First-principles data

According to HSE06, Li2TlBiCl6 in R-3 has a calculated max. energy gap near EF of 4.255 eV and a calculated electronic gap between occupied and empty levels of 4.255 eV.
At the HSE06 level, Sb substituting for Cd (site 1 of 2) in Cd2Zn2S3Se in R3m (1 in 8) (remark: doubtful: the run may have ended in a false, metastable or unconverged electronic or spin state) shows a calculated max. energy gap near EF of 1.564 eV and a calculated electronic gap between occupied and empty levels of 0.000 eV.
According to r²SCAN, bismuth replacing tellurium (Bi_{Te}) (next to 1 Ag, 1 Cu and 2 In) in Ag3CuIn4Te8 in P-4 (1 in 16) has a calculated max. energy gap near EF of 0.259 eV and a calculated electronic gap between occupied and empty levels of 0.000 eV.
At the HSE12s level, silicon replacing oxygen (Si_{O}) in pyrite-type O2Sn (12.5% Si) shows a calculated max. energy gap near EF of 1.430 eV and a calculated electronic gap between occupied and empty levels of 0.787 eV. Measurements on undoped O2Sn (rutile, P42/mnm) find a band gap of 3.5 eV.
At the mBJ level, Al2As3In2P in P-4m2 shows a calculated max. energy gap near EF of 1.725 eV and a calculated electronic gap between occupied and empty levels of 1.725 eV.
According to B3LYP, a neutral S interstitial in Hf4TiS10 in P-3m1 (45-atom cell) has a calculated max. energy gap near EF of 1.210 eV and a calculated electronic gap between occupied and empty levels of 1.210 eV.
At the HSE06 level, AsIn4P3 in P3m1 shows a calculated max. energy gap near EF of 1.085 eV and a calculated electronic gap between occupied and empty levels of 1.085 eV.
At the sX-LDA level, phosphorus replacing sulfur (P_{S}) (site 5 of 5) in B2S5Sr2 in P1 (1 in 20) shows a calculated max. energy gap near EF of 1.490 eV, a calculated electronic gap between occupied and empty levels of 1.490 eV, a total spin moment per cell of 1 Bohr magnetons and a highest spin magnetic moment among all atomic sites of 0.377 Bohr magnetons.
At the HSE06 level, a neutral titanium-on-germanium antisite (Ti_{Ge}) (site 2 of 2) in Ge2HfO8Ti in Imm2 (24-atom cell) shows a calculated max. energy gap near EF of 3.641 eV and a calculated electronic gap between occupied and empty levels of 3.641 eV.
According to r2SCAN+D3(BJ), lead replacing bismuth (Pb_{Bi}) (site 1 of 4) in BiBr in P-1 (1 in 16) has a calculated max. energy gap near EF of 0.266 eV and a calculated electronic gap between occupied and empty levels of 0.266 eV. Experiment gives undoped BiBr (C2/m) a band gap of 0.26 eV (4.2 K, scanning tunnelling spectroscopy away from step edges).
According to rVV10, P substituting for S in KN2O2SF5 in P21/m (1 in 4) has a calculated max. energy gap near EF of 2.701 eV and a calculated electronic gap between occupied and empty levels of 0.193 eV.
At the r2SCANh level, barium replacing cesium (Ba_{Cs}) in Cs2O7U2 in C2/m (16.7% Ba) (remark: doubtful: the run may have ended in a false, metastable or unconverged electronic or spin state) shows a calculated max. energy gap near EF of 2.446 eV, a calculated electronic gap between occupied and empty levels of 0.000 eV, a total spin moment per cell of 0.000 Bohr magnetons and a highest spin magnetic moment among all atomic sites of 0.478 Bohr magnetons.
At the HSEsol level, a 2D form of MoSeTe shows a calculated max. energy gap near EF of 1.702 eV and a calculated electronic gap between occupied and empty levels of 1.702 eV.
At the HSE06 level, tin replacing ruthenium (Sn_{Ru}) in BiF6Ru in R-3 (1 in 4) shows a calculated max. energy gap near EF of 1.518 eV, a calculated electronic gap between occupied and empty levels of 0.000 eV, a total spin moment per cell of 2 Bohr magnetons and a highest spin magnetic moment among all atomic sites of 0.595 Bohr magnetons.
At the DSH level, vanadium replacing chromium in AgCr2H4O10Sc in P-1 (1 in 6) (remark: doubtful) shows a calculated max. energy gap near EF of 2.845 eV.
According to AM05, phosphorus replacing silicon (P_{Si}) (site 2 of 3) in GeSi7 in I-42m (1 in 28) has a calculated max. energy gap near EF of 0.372 eV and a calculated electronic gap between occupied and empty levels of 0.000 eV.
At the HSE06 level, manganese replacing lead (Mn_{Pb}) (3-fold site) in O4Pb3 in P4_2/mbc (1 in 12) (remark: doubtful: the moment doesn't fit the electron count, so bands are partly filled on this k-mesh) shows a calculated max. energy gap near EF of 1.766 eV, a calculated electronic gap between occupied and empty levels of 0.000 eV, a total spin moment per cell of 3.999 Bohr magnetons and a highest spin magnetic moment among all atomic sites of 3.669 Bohr magnetons. In the lab, undoped O4Pb3 (P42/mbc) shows a band gap of 2.1 eV (diffuse reflectance spectroscopy).
According to HSE06, vanadium replacing copper in Cu2S4SnZn in I-42m (1 in 8) (remark: doubtful: the moment doesn't fit the electron count, so bands are partly filled on this k-mesh) has a calculated max. energy gap near EF of 0.230 eV, a calculated electronic gap between occupied and empty levels of 0.000 eV, a total spin moment per cell of 2.999 Bohr magnetons and a highest spin magnetic moment among all atomic sites of 2.487 Bohr magnetons.
According to DD-RSH-CAM, Ag2Cl3Na in I4/mmm has a calculated max. energy gap near EF of 4.479 eV and a calculated electronic gap between occupied and empty levels of 4.479 eV.
According to DD-r2SCANH, Ga4Al3P2As5 in Cm has a calculated max. energy gap near EF of 2.301 eV and a calculated electronic gap between occupied and empty levels of 2.301 eV.
At the HSE06 level, chlorine replacing oxygen (Cl_{O}) in FHMgO in Pnma (1 in 8) shows a calculated max. energy gap near EF of 5.829 eV and a calculated electronic gap between occupied and empty levels of 0.000 eV.
According to HSE12, gallium replacing vanadium (Ga_{V}) (site 3 of 3) in BaO8V3 in P2_1/m (1 in 12) (remark: doubtful) has a calculated max. energy gap near EF of 2.355 eV.
According to PBEsol, Mg substituting for Al (site 2 of 3) in Ga2Al3AsSb4 in P1 (1 in 12) has a calculated max. energy gap near EF of 0.357 eV and a calculated electronic gap between occupied and empty levels of 0.000 eV.
At the MVS level, magnesium replacing lithium (Mg_{Li}) (site 2 of 5) in Li4O5Te in P-1 (1 in 16) shows a calculated max. energy gap near EF of 3.481 eV and a calculated electronic gap between occupied and empty levels of 0.000 eV.